First-principles data

gray As, uniaxial [11-20] strain of -2% | rVV10 | volume: 24 Å³/atom [expt.: unstrained As (R-3m): volume = 21.53 Å³/atom (diffraction)]
In2Te (C2/m), -1.5% biaxial strain in the (001) plane | r2SCAN | volume: 30 Å³/atom
MgCu4Sn-type Ni4YMg | PET-OMat-S (machine-learned potential) | volume: 14 Å³/atom
Al4PtPd (P4/mmm) | SCAN+rVV10 | volume: 17 Å³/atom
NbVRh2Pt2Zn2 (C222) | r2SCAN | volume: 14 Å³/atom
Ge2SeS2 (Cc) | PBEsol (remark: doubtful: a reported test of magnetic order or of stability may not show what is said of it) | volume: 29 Å³/atom
orthorhombic Sb2Se3 (Pnma) | r²SCAN+D3(BJ) | volume: 28 Å³/atom [expt.: volume = 27.09 Å³/atom (diffraction)]
CuAgPd (P3m1) | HSEsol+SOC | volume: 14 Å³/atom
Heusler MnRh2Sn (Fm-3m) | HSE06 | volume: 15 Å³/atom [expt.: volume = 15.27 Å³/atom (diffraction)]
ordered Hg0.25Zn0.75Se0.25Te0.75 (R3m), at 1 GPa | PET-MAD-S 1.6 (machine-learned potential) | volume: 28 Å³/atom
CaCN2 (R-3m) | r2SCAN | volume: 15 Å³/atom [expt.: volume = 14.54 Å³/atom (diffraction)]
ordered RbAgSe0.5Te0.5 (P-6m2), under biaxial strain of -3% in the (10-10) plane | PBEsol | volume: 30 Å³/atom
AgPdSrBa (Amm2), under biaxial strain of -1% in the (001) plane | PBEsol | volume: 29 Å³/atom
ordered Cd0.5Hg0.5Te (P-4m2), at 8 GPa | PBEsol | volume: 30 Å³/atom
B5N3PAs (Imm2), at 6 GPa | PBEsol | volume: 8 Å³/atom
ordered Mg0.75Zn0.25O (P-6m2), uniaxial [11-20] strain of +3% | PET-OMAD-S (machine-learned potential) | volume: 11 Å³/atom
Ru2WNbTa2 (Cmmm), at 20 GPa | PBEsol | volume: 15 Å³/atom
NiRbCsO2 (Cmcm) | r²SCAN50 | volume: 24 Å³/atom
ordered W0.5Mo0.5S1.5Te0.5 (P3m1) | rVV10 | volume: 20 Å³/atom
IrKO2 (P63/mmc) | r2SCAN (remark: doubtful: two programs disagree under PBEsol) | volume: 13 Å³/atom
HgZn4S3Te2 (Imm2) | vdW-DF-C09 | volume: 24 Å³/atom
Ni6Rh3Sc2Y (C2/m) | HSE12 (remark: doubtful: it relaxed to a cell whose proportions differ from the given one's by over 8%) | volume: 14 Å³/atom
LiAgGa2Te4 (I-4) | r2SCAN | volume: 30 Å³/atom
Ga2MgSe3Te (P1) | SCAN+rVV10 | volume: 27 Å³/atom
CsAuCaTe2 (Cmme) | MACE-MPA-0 (machine-learned potential) | volume: 41 Å³/atom
Bi2Te3 (R-3c) | PET-OMAD-S (machine-learned potential) | volume: 37 Å³/atom [expt.: Bi2Te3 (R-3m): volume = 33.95 Å³/atom (diffraction)]
GaTiSi (Cmcm), under biaxial strain of -2.4% in the (001) plane | HISS | volume: 14 Å³/atom
Mo3Ta4 (P6/mmm) | r2SCAN | volume: 17 Å³/atom
Al6Fe3Ti2Hf (Imm2) | r2SCAN | volume: 14 Å³/atom
AuSr2 (I4/mcm) | SCAN | volume: 35 Å³/atom
YGe (P21/m) | vdW-DF2 | volume: 25 Å³/atom
wolframite-type WMgO4, under biaxial strain of +1% in the (001) plane | PBEsol | volume: 11 Å³/atom [expt.: unstrained WMgO4 (P2/c): volume = 10.98 Å³/atom (diffraction)]